DFT results

GGA-PBE gives SnTiO3 (space group Amm2) (at 10 GPa) a volume of 12.0 Å³ per atom.
PET-OMAD-S (machine-learned potential) gives monoclinic Hg1 Mg1 S2 Se2 Sn1 (space group C2) a lowest optical phonon at the zone centre (negative if imaginary) of 41.18 cm⁻¹.
Experimentally, unstrained As1 Mg1 Na1 (P4/nmm) has a volume of 23.26 Å³/atom (diffraction). r2SCAN+rVV10 predicts that tetragonal As1 Mg1 Na1 (space group P4/nmm) (-1.5% biaxial strain in the (001) plane) has a volume of 22.1 Å³ per atom.
GGA-PBEsol gives tetragonal Ca1 O6 Sn1 Zr2 (space group P4/mmm) a volume of 13.9 Å³ per atom.
GGA-PBE predicts that rhombohedral In1 Ni2 O6 Sb1 (space group R3) (+1% biaxial strain in the (0001) plane) has a magnetic moment of 0.00 μB per atom.
GGA-PBEsol predicts that tetragonal Lu1 Nb1 O8 Si2 (space group I-4m2) (+1.5% biaxial strain in the (001) plane) has a strain normal to the (001) plane of -0.815 %.
GGA-PBE gives BAlP2 (space group R3m) a density of 2.557 g/cm³, a mean distance to the nearest neighbour of 2.090 Å, a lattice constant a of 3.537 Å, a lattice constant c of 17.93 Å and a mean distance from the B site to its 4 nearest neighbours of 2.094 Å.
rev-vdW-DF2 predicts that MoWTe4 (space group C2/m) has a volume of 25.4 Å³ per atom.
DFT-LDA gives InAlO3 (space group P63/mmc) (+1% biaxial strain in the (10-10) plane) a theoretical band gap of 2.39 eV.
BLYP predicts that orthorhombic Co1 Fe1 Ni1 Pd1 (space group Pmmm) has a density of states within about 0.2 eV of the Fermi level of 0.681 states/eV per atom, a mean Fermi velocity of 3.755 10⁵ m/s, a spin polarisation near the Fermi level of -56.42 % and a largest spin moment on one atom of 2.817 μB.
GGA-PBE gives tetragonal Fe1 Mn1 Ni6 (space group P4/mmm) (-2.4% biaxial strain in the (110) plane) a density of states within about 0.2 eV of the Fermi level of 0.725 states/eV per atom, a spin polarisation near the Fermi level of -35.96 %, a largest spin moment on one atom of 3.208 μB, an energy relative to the unstrained cell of 17.37 meV/atom and a mean in-plane stress, positive in tension of -9.978 GPa.
PBE+D3(BJ) predicts that monoclinic Bi4 S1 Se2 Te3 (space group Pm) (-2% uniaxial strain along [001]) has an energy relative to the unstrained cell of 1.249 meV/atom and a uniaxial stress, positive in tension of -0.652 GPa.
GGA-PBE predicts that trigonal C1 N3 Nb4 (space group P3m1) (-1.5% biaxial strain in the (0001) plane) has a strain normal to the (0001) plane of 1.166 %.
GGA-PBEsol predicts that hexagonal Fe2 Mn1 Pd1 (space group P-6m2) (on the lattice of MnFe2Co) has a density of states within about 0.2 eV of the Fermi level of 1.230 states/eV per atom, a mean Fermi velocity of 2.882 10⁵ m/s, a largest spin moment on one atom of 0.000 μB and a spin polarisation near the Fermi level of -24.76 %.
GGA-PBEsol predicts that hexagonal Se1 Te1 Zr1 (space group P6₃mc) (remark: doubtful) has a density of states within about 0.2 eV of the Fermi level of 0.249 states/eV per atom.
r²SCAN predicts that tetragonal Ge1 Si2 Sn1 (space group P-4m2) (-3% uniaxial strain along [001]) has a lattice constant a of 4.118 Å, a lattice constant c of 5.627 Å, a density of 4.307 g/cm³, a mean distance to the nearest neighbour of 2.466 Å, a shortest distance from Sn to its first shell of neighbours of 2.555 Å and a longest distance from Sn to its first shell of neighbours of 2.555 Å.
GGA-PBEsol gives tetragonal Mo1 O6 W1 (space group P4mm) a formation energy of -2.07 eV per atom.
Experiment gives Ta2Si (I4/mcm) a formation enthalpy of -127 kJ/mol (298 K). GGA-PBE predicts that Ta2Si (space group I4/mcm) has a formation energy of -0.55 eV per atom.
GGA-PBE predicts that BiSbN2Cl2 (space group Cmmm) has a formation energy of 0.27 eV per atom.
LAK predicts that orthorhombic O8 Si1 Zr3 (space group Pmmm) (remark: doubtful: it includes the strain energy of another functional's geometry) has a formation energy of -3.12 eV per atom.
GGA-PBE predicts that rhombohedral Ba1 Ca1 F4 (space group R-3m) has an electron effective mass of 0.51 electron masses.
DFT-LDA predicts that trigonal Ge2 Mg1 Se5 Sn1 (space group P3m1) has a theoretical band gap of 0.00 eV.
PET-OMat-S (machine-learned potential) gives tetragonal Cu1 In4 Pd1 (space group I422) a bulk modulus of 66 GPa.
PBE0@PBE predicts that KInS2 (space group R-3m) has a theoretical smallest direct gap of 3.547 eV.
Measurements on NbN (Fm-3m) find a shear modulus of 165 GPa (Voigt average of elastic constants measured by neutron scattering), a Young's modulus of 400 GPa (sound velocity), a C11 of 608 GPa (295 K, neutron scattering), a C12 of 134 GPa (295 K, neutron scattering) and a C44 of 117 GPa (295 K, neutron scattering). GGA-PBEsol predicts that cubic niobium nitride has a mean Fermi velocity of 9.000 10⁵ m/s, a shear modulus (Hill average) of 136.8 GPa, a Young's modulus (Hill average) of 361.2 GPa, an elastic constant C11 of 714.9 GPa, an elastic constant C12 of 146.2 GPa and an elastic constant C44 of 79.72 GPa.
r2SCAN+D3(BJ) predicts that trigonal Re2 S2 Se1 Te1 (space group P3m1) has a density of 8.894 g/cm³, a mean distance to the nearest neighbour of 2.459 Å, a lattice constant a of 3.296 Å, a lattice constant c of 12.77 Å and a mean distance from the Re site to its 6 nearest neighbours of 2.505 Å.
Experimentally, Fe (Im-3m) has a bulk modulus of 168 GPa. CHGNet 0.3.0 (machine-learned potential) gives bcc iron a bulk modulus of 109 GPa.
GGA-PBE predicts that Ti3MoSi3Ge (space group Pm) (+3% biaxial strain in the (001) plane, other dimensions held) has a theoretical band gap of 0.00 eV.
GGA-PBEsol gives WMo3 (space group P4/mmm) a lattice constant a of 3.137 Å, a lattice constant c of 6.276 Å, a density of 12.68 g/cm³ and a mean distance to the nearest neighbour of 2.716 Å.
optB88-vdW gives monoclinic Se4 Ta1 W1 (space group C2/m) (+2% uniaxial strain along [001]) (remark: doubtful) a density of states within about 0.4 eV of the Fermi level of 0.459 states/eV per atom.
DFT-LDA predicts that cubic Ca1 In2 (space group Fd-3m) has a volume of 25.0 Å³ per atom.
Experimentally, SrZrO3 (Pnma) has a formation enthalpy of -1767.3 kJ/mol (298 K). GGA-PBEsol predicts that orthorhombic strontium zirconate (SrZrO₃) (space group Imma) (remark: doubtful: it includes the strain energy of another functional's geometry) has a formation energy of -3.38 eV per atom.